[r2SCAN+D3] GdPd3 (space group Pm-3m, No. 221): atomic volume = 17.1 Å^3/atom; vs observed: volume 16.98 Å³/atom (diffraction)
[r2SCANh] NaCl-type LiI: compression modulus = 21 GPa; vs observed: bulk modulus 18.83 GPa (rock salt, single crystal, from stiffness constants)
[r2SCAN+D3] LuFe2O4 (space group R-3m, No. 166) (remark: D3 may have made this false): atomic volume = 11.9 Å^3/atom; vs observed: volume 12.34 Å³/atom (diffraction)
[PBEsol] rock-salt EuSe (space group Fm-3m, No. 225): elastic stiffness constant C33 = 139 GPa, elastic stiffness constant C44 = 23.6 GPa, elastic stiffness constant C66 = 23.6 GPa; vs observed: C44 22.8 GPa (NaCl type, single crystal)
[optB86b-vdW] Y2Mo4O15 (space group P21/c): unit-cell edge length a = 6.789 Å, b = 9.633 Å, unit-cell edge length c = 10.538 Å, angle between the a and c axes = 105.57 degrees; vs observed: a = 6.811, b = 9.583, c = 10.512 Å (monoclinic, single crystal, 293 K, single-crystal X-ray diffraction, on the paper's own axes)
[B3LYP] marcasite-type RuP2: calculated bandgap energy = 1.44 eV; vs observed: optical gap 0.8 eV (300 K, direct)
[r2SCAN+D4] MnPSe3 (space group R-3, No. 148): atomic volume = 23.6 Å^3/atom
[LDA] GaN: compression modulus = 203 GPa; vs observed: bulk modulus 204 GPa (300 K)
[vdW-DF3-opt2] KCN (space group Pmmn, No. 59) (remark: in the model cell's axes, which needn't be the real crystal's): elastic stiffness constant C11 = 29.7 GPa, elastic stiffness constant C12 = 3.1 GPa, elastic stiffness constant C13 = 22.9 GPa, elastic stiffness constant C33 = 44.0 GPa, elastic stiffness constant C44 = 2.5 GPa, elastic stiffness constant C66 = 4.2 GPa
[r²SCAN] rock-salt KBr (space group Fm-3m, No. 225), on the r2SCAN+D4 structure: electronic dielectric constant = 2.46; vs observed: electronic permittivity 2.35 (rocksalt, long-wavelength electronic)
[HSE06+D3] alpha-Bi2O2(SeO3): atomic volume = 15.5 Å^3/atom; vs observed: volume 15.91 Å³/atom (293 K, diffraction)
[revPBE] rock-salt NbC (space group Fm-3m): net magnetization = 0.00 μB/atom
[BLYP] Y3Fe5O12 (space group Ia-3d, No. 230): net magnetization = 0.25 μB/atom; vs observed: saturation moment per atom 0.25 μB (garnet, 0 K)
[vdW-DF2] kagome Fe3Sn2 (space group R-3m): net magnetization = 1.26 μB/atom; vs observed: net moment 1.26 μB/atom (roughly, at 5 K, by magnetometry, on a single crystal)
[HSE06] scheelite-type NaIO4 (space group I41/a, No. 88): static dielectric constant ε0 = 8.5; vs observed: static permittivity 6.3 (scheelite structure, polycrystal, 298 K)
[HSE06] wolframite-type MnMoO4: atomic volume = 11.4 Å^3/atom; vs observed: MnMoO4 (C2/m): volume 14.23 Å³/atom (diffraction)
[HSE06] spinel CoCr2O4, on the r2SCAN structure (remark: on the structure from r²SCAN): electronic dielectric constant = 4.72
[PBE] orthorhombic YF3: atomic volume = 13.0 Å^3/atom; vs observed: volume 11.95 Å³/atom (diffraction)
[r2SCAN+D4] rhombohedral Sb2Te3 (space group R-3m, No. 166): static dielectric constant ε0 = 154.0; vs observed: static permittivity 36.5 (along c)
[r2SCAN with independent particles and r2SCAN's gap, at long wavelengths] alpha-Al2O3, on the r2SCAN structure: refractive index (RI) = 1.74, birefringence magnitude = 0.0109; vs observed: refractive index 1.77 (sapphire, visible), size of the birefringence 0.008 (corundum, single crystal, visible)
[vdW-DF3-opt2] L10 MnPt: unit-cell edge length a = 2.782 Å, unit-cell edge length c = 3.692 Å; vs observed: a = 2.827, c = 3.669 Å (diffraction)
[PBE] CrCl2 (space group Pnnm, No. 58): atomic volume = 25.6 Å^3/atom; vs observed: volume 23.00 Å³/atom (diffraction)
[revPBE+D3] rock-salt EuTe (space group Fm-3m, No. 225): TO phonon frequency at Γ = 125 cm^-1; vs observed: zone-centre TO phonon 102.3 cm⁻¹ (IR measurements)
[vdW-DF3-opt2] C15 LuFe2 (space group Fd-3m): formation energy per atom = -0.19 eV/atom
[PBE+U] TlCr5Se8 (space group C2/m): formation energy per atom = -0.60 eV/atom
[HSE06+D3] PbCu2O2 (space group C2/c): unit-cell edge length a = 8.112 Å, b = 8.121 Å, unit-cell edge length c = 5.993 Å, angle between the a and c axes = 133.17 degrees; vs observed: a = 8.223, b = 8.289, c = 6.015 Å (diffraction, on the paper's own axes)
[B3LYP] pyrite-type NiS2: unit-cell edge length a = 5.853 Å; vs observed: a = 5.679 Å (vaesite, pyrite type)
[LAK] NaInTe2 (space group I4/mcm, No. 140): calculated minimum direct band gap = 1.36 eV
[r2SCAN+D4] ilmenite NiTiO3 (space group R-3, No. 148) (remark: in its own antiferromagnetic order): net magnetization = 0.00 μB/atom; vs observed: saturation moment per atom 0.446 μB (in a saturating field, 1.5 K, pulsed-field magnetisation)
[r²SCAN] LiSrBO3 (space group P21/c, No. 14): formation energy per atom = -2.85 eV/atom
[vdW-DF-cx] A15 Cr3Ir: atomic volume = 12.2 Å^3/atom; vs observed: volume 12.85 Å³/atom (diffraction)
[LAK] Pb5S2I6 (space group C2/m): unit-cell edge length a = 15.063 Å, b = 4.592 Å, unit-cell edge length c = 15.139 Å, angle between the a and c axes = 98.67 degrees; vs observed: a = 14.338, b = 4.437, c = 14.552 Å (single crystal, single-crystal X-ray diffraction, on the paper's own axes)